DFT results

Within PBE+D3(BJ), MgI2 in #166 is found to have a c33 of 22.10 GPa, a c44 of 5.53 GPa and a Poisson's ratio νH in the Hill approximation of 0.252.
Within LDA, H4ScNF4 in I4/mcm (at 2 GPa) is found to have an electron band mass of 0.58 m_0.
Within LDA, Li5ScN2Te in #123 (remark: without LO-TO splitting) is found to have a maximum zone-center phonon frequency (no LO-TO splitting) of 696 cm^-1.
In the lab, unstrained AlAs (zincblende, F-43m) shows a smallest direct gap of 2.95 eV (300 K). WZ AlAs (in the GaAs lattice) was studied in HSE06@PBE, where its theoretical direct band gap equals 2.541 eV.
Within PBEsol, SnCdSSe in #160 is found to have a lowest optical phonon frequency at Γ (imaginary shown as negative) of 70.55 cm^-1.
Within PET-OMat-S (machine-learned potential), HfZr2O6 in #5 (remark: without LO-TO splitting) is found to have a maximum zone-center phonon frequency (no LO-TO splitting) of 929 cm^-1.
Experimentally, NaBiS2 (alloy, Fm-3m) has a band gap of 1.4 eV (nanostructure, optical absorption). NaBiS2 in #166 (biaxially strained by -0.5% in the (0001) plane) was studied in PBE, where its theoretical band gap equals 1.49 eV.
As measured, unstrained MnSb (NiAs type, P63/mmc) has a saturation moment per atom of 1.75 μB (extrapolated to 0 K). Within PBE, NiAs-type MnSb in #194 (biaxially strained by +2% in the (0001) plane, cell otherwise fixed) is found to have a magnetic moment of 1.66 μ_B/atom.
Ga2NP in P3m1 was studied in MACE-MPA-0 (machine-learned potential), where its bulk modulus equals 67 GPa.
Within SevenNet-0 (machine-learned potential), Zr3TiSe8 in #25 (remark: doubtful: it relaxed to a cell whose proportions differ from the given one's by over 8%) is found to have a volume per atom of 30.3 Å³/atom.
Within GFN1-xTB (tight binding), In2PAs in #8 is found to have a volume per atom of 27.3 Å³/atom.
Within PET-OMat-S+D3(BJ) (machine-learned potential), chalcopyrite CdSiAs2 in #122 (biaxially strained by +3% in the (001) plane) is found to have a lowest optical phonon frequency at Γ (imaginary shown as negative) of 39.64 cm^-1.
Within r2SCAN, La4Rh3 in #220 (biaxially strained by +0.5% in the (110) plane) is found to have a D_calc of 7.879 g/cm3, an average nearest-neighbor distance of 2.840 angstrom, a shortest La nearest-neighbour distance of 2.837 angstrom, a distance from La to its farthest first-shell neighbor of 2.855 angstrom and a perpendicular strain ε⊥ along the (110) normal of -0.578 %.
SrGdCuO4 in #107 was studied in MACE-MPA-0 (machine-learned potential), where its Voigt–Reuss–Hill shear modulus equals 61.46 GPa, its Hill Young's modulus EH equals 159.8 GPa, its c11 equals 216.4 GPa, its c12 equals 56.52 GPa, its c13 equals 112.1 GPa and its c33 equals 218.9 GPa.
Within HSE06@PBE, SnSiO4 in #65 (biaxially strained by -0.8% in the (100) plane) is found to have a theoretical direct band gap of 3.794 eV.
Ge5Sn3 in #156 (biaxially strained by -2% in the (11-20) plane) was studied in PBE+D3, where its mean density of states in a window of roughly ±0.2 eV centred on EF equals 0.071 states/eV per atom, its strain energy per atom equals 7.775 meV atom⁻¹ and its avg. in-plane stress (+ = tension) equals -2.244 GPa.
CoCu in R-3m (-0.75% uniaxial strain along [11-20]) was studied in PBE, where its c-axis length equals 12.73 angstrom, its D_calc equals 8.918 g/cm3, its average nearest-neighbor distance equals 2.478 angstrom, its shortest Co nearest-neighbour distance equals 2.478 angstrom, its distance from Co to its farthest first-shell neighbor equals 2.565 angstrom and its average transverse strain equals 0.222 %.
SnGeC14 in P-4m2 (+1% biaxial strain in the (001) plane, other dimensions held) was studied in HSE06, where its theoretical band gap equals 2.77 eV.
Within PET-MAD-S 1.6 (machine-learned potential), ZnGeTi2O6 in #146 (biaxially strained by -2% in the (0001) plane) is found to have a strain energy per atom of 6.643 meV atom⁻¹ and an avg. in-plane stress (+ = tension) of -5.002 GPa.
Within SCAN, InAlPAs in Pmm2 (at 1 GPa) is found to have a volume per atom of 23.7 Å³/atom.
Within PBEsol, Ga6P4SbAs in #6 is found to have a volume per atom of 21.8 Å³/atom.
Zr3CN in #161 (biaxially strained by +2% in the (10-10) plane) was studied in PBE, where its mean density of states in a window of roughly ±0.2 eV centred on EF equals 0.744 states/eV per atom, its strain energy per atom equals 11.00 meV atom⁻¹ and its avg. in-plane stress (+ = tension) equals 5.874 GPa.
Within PBE, Mg2GeSiO6 in R3 is found to have a c13 of 70.43 GPa, a c33 of 300.6 GPa, a c44 of 82.40 GPa, a Poisson's ratio νH in the Hill approximation of 0.254, a longitudinal sound speed in the polycrystalline material of 8.565 km s⁻¹ and an aggregate shear-wave velocity VS of 4.921 km s⁻¹.
Cd2Mn3O8 in C2/m (+3% biaxial strain in the (010) plane) was studied in PBEsol+U, where its magnetic moment equals 0.69 μ_B/atom.